formula & symmetry & case & theory & volume [Å³ per atom] & measured \\
\hline
sodium calcium lanthanum hydride NaCaLaH6 & #143 & - & PBEsol & 12 & - \\
Mg6Se5O & #157 & - & r²SCAN-L & 23 & - \\
antiperovskite Sr3SnO & #221 & biaxially strained by +1.2% in the (001) plane & r²SCAN+SOC & 28 & - \\
KIBr2 & #166 & - & PET-OMAD-S+D3(BJ) (machine-learned potential) & 32 & - \\
Ti-Pd compound TiPd7 & #225 & biaxially strained by +1.5% in the (001) plane & HISS & 15 & - \\
MgLu2GeO6 & R3 & +2.4% biaxial strain in the (0001) plane & PBEsol & 11 & - \\
tin sulfide SnS3 & #123 & - & vdW-DF3-opt1 & 20 & - \\
hafnium zinc nitride Hf2ZnN & #166 & - & r2SCAN & 15 & - \\
gallium aluminum sulfide GaAlS3 & #9 & +0.5% [001] uniaxial strain & r2SCAN & 22 & - \\
Au2Ga2Sn & P-3m1 & - & r2SCAN & 21 & - \\
hcp Ti & - & -1% [11-20] uniaxial strain & HSE06 & 17 & unstrained Ti (P63/mmc): volume = 17.66 Å³/atom (diffraction) \\
paramontroseite VO2 & - & biaxially strained by -2% in the (001) plane & HISS & 10 & unstrained VO2 (Pnma): volume = 11.21 Å³/atom (diffraction) \\